DFT results

O4SrY2 (space group Fd-3m) was studied in PBEsol, where its calculated largest Eg near the Fermi energy equals 3.779 eV and its calculated occupied-unoccupied gap equals 3.779 eV. When O4SrY2 (Pnma) is measured, the band gap is 6.1 eV (vacuum-ultraviolet reflectance).

A neutral Hg-on-Cd antisite defect (HgCd) in Cd2HgS2Se (space group I-4m2) (supercell size: 30 atoms) was studied in PBEsol0, where its calculated largest Eg near the Fermi energy equals 1.831 eV and its calculated occupied-unoccupied gap equals 1.831 eV.

Within SOGGA, Al3As2GaP2 (space group R3m) is found to have a calculated largest Eg near the Fermi energy of 1.198 eV and a calculated occupied-unoccupied gap of 1.198 eV.

Substitutional Sn on the In site (SnIn) (next to 1 As and 3 Sb) in Al4AsIn2Sb5 (space group P1) (1-in-4 replacement) was studied in HSE06, where its calculated largest Eg near the Fermi energy equals 0.640 eV and its calculated occupied-unoccupied gap equals 0.000 eV.

Within HSE06, 8H-CSi is found to have a calculated largest Eg near the Fermi energy of 2.654 eV and a calculated occupied-unoccupied gap of 2.654 eV. Measurements on it find a band gap of 2.86 eV (8H, indirect, exciton gap).

A neutral Sn vacancy defect (VSn) in LiPdScSn (space group F-43m) (supercell size: 32 atoms) was studied in LDA, where its calculated largest Eg near the Fermi energy equals 0.227 eV and its calculated occupied-unoccupied gap equals 0.000 eV.

Within TPSSh, FePtSb2Ti2 (space group Fdd2) is found to have a calculated largest Eg near the Fermi energy of 1.435 eV and a calculated occupied-unoccupied gap of 1.435 eV.

Within HISS, layered hexagonal MgMoN2 is found to have a calculated largest Eg near the Fermi energy of 1.331 eV and a calculated occupied-unoccupied gap of 1.331 eV.

Within PBE0-1/3, AgCuF6 (space group R-3) is found to have a calculated largest Eg near the Fermi energy of 4.302 eV, a calculated occupied-unoccupied gap of 4.302 eV and a largest local magnetic moment (spin contribution) of 1.348 μ_B.

Substitutional In on the Al site (InAl) in Al2As2Sr (space group R-3m) (1-in-14 replacement) was studied in r2SCAN+D3(BJ), where its calculated largest Eg near the Fermi energy equals 0.448 eV and its calculated occupied-unoccupied gap equals 0.448 eV.

C6FeMn2N6 (space group P-31m) was studied in HSE06, where its calculated largest Eg near the Fermi energy equals 4.583 eV, its calculated occupied-unoccupied gap equals 4.583 eV and its largest local magnetic moment (spin contribution) equals 4.391 μ_B.

Within LDA, substitutional Pb on the Ge site (PbGe) (site 3 of 3) in BaGe2 (space group Pnma) (1-in-32 replacement) is found to have a calculated largest Eg near the Fermi energy of 0.498 eV and a calculated occupied-unoccupied gap of 0.498 eV. When undoped BaGe2 (orthorhombic, Pnma) is measured, the band gap is 1.0 eV.

A neutral H interstitial in MgZn2WO6 (space group R3) (40-atom cell) was studied in HSE06, where its calculated largest Eg near the Fermi energy equals 3.043 eV, its calculated occupied-unoccupied gap equals 0.942 eV, its net spin magnetic moment per cell equals 1 μ_B and its largest local magnetic moment (spin contribution) equals 0.502 μ_B.

A neutral K vacancy defect (VK) in KLi6O6Ta (space group R-3m) (supercell size: 56 atoms) was studied in HSE06 (remark: doubtful: the k-mesh, or the interpolation on it, may be too coarse), where its calculated largest Eg near the Fermi energy equals 6.125 eV.

In substituting for Sn in Sn2WMo2S10 (space group P1) (1 in 4) was studied in HSE06, where its calculated largest Eg near the Fermi energy equals 0.596 eV and its calculated occupied-unoccupied gap equals 0.000 eV.

Substitutional P on the S site (PS) (next to 4 Sn and 2 Sr) in S2SnSr (space group Pmc2_1) (1-in-16 replacement) was studied in HSE06, where its calculated largest Eg near the Fermi energy equals 0.247 eV and its calculated occupied-unoccupied gap equals 0.000 eV.

Within PBEsol, Ge2O8SiSn (space group P2/m) is found to have a calculated largest Eg near the Fermi energy of 1.740 eV and a calculated occupied-unoccupied gap of 1.740 eV.

Within HSE06, substitutional Cr on the Zn site (CrZn) in LiNbO3-type O3TiZn (1-in-8 replacement) is found to have a calculated largest Eg near the Fermi energy of 3.594 eV, a calculated occupied-unoccupied gap of 0.000 eV, a net spin magnetic moment per cell of 4 μ_B and a largest local magnetic moment (spin contribution) of 2.705 μ_B. Experimentally, undoped O3TiZn (R-3) has a band gap of 3.1 eV.

defect chalcopyrite HgGa2S4 (space group I-4) was studied in PBEsol+D3(BJ), where its calculated largest Eg near the Fermi energy equals 1.794 eV and its calculated occupied-unoccupied gap equals 1.794 eV. Experiment gives it a band gap of 2.84 eV.

Substitutional Li on the Zn site (LiZn) (site 1 of 2) in monoclinic As2Zn (1-in-8 replacement) was studied in HSE06, where its calculated largest Eg near the Fermi energy equals 0.662 eV and its calculated occupied-unoccupied gap equals 0.000 eV. In experiments on undoped As2Zn (monoclinic, P21/c), the band gap is 1.05 eV (exciton optical spectroscopy).

A neutral Pb-on-Co antisite in PbCo2F6 (space group P-31m) (27-atom cell) was studied in B1WC (remark: doubtful: the result may owe much to the strain of another method's geometry), where its calculated largest Eg near the Fermi energy equals 2.190 eV and its calculated occupied-unoccupied gap equals 2.190 eV.

Within HSE06, a neutral Ga vacancy defect (VGa) (site 1 of 3) in AlGa5P2Sb4 (space group P1) (supercell size: 24 atoms) is found to have a calculated largest Eg near the Fermi energy of 0.701 eV and a calculated occupied-unoccupied gap of 0.000 eV.

Within r2SCAN+D3(BJ), substitutional In on the Sc site (InSc) in monoclinic wolframite NbO4Sc (1-in-4 replacement) is found to have a calculated largest Eg near the Fermi energy of 3.985 eV and a calculated occupied-unoccupied gap of 3.985 eV. Experiment gives undoped NbO4Sc (monoclinic wolframite-type, P2/c) a band gap of 4.8 eV (powder, UV-vis diffuse reflectance).

Within r2SCAN0, Cd5HgSe5Te (space group Cm) is found to have a calculated largest Eg near the Fermi energy of 2.002 eV and a calculated occupied-unoccupied gap of 2.002 eV.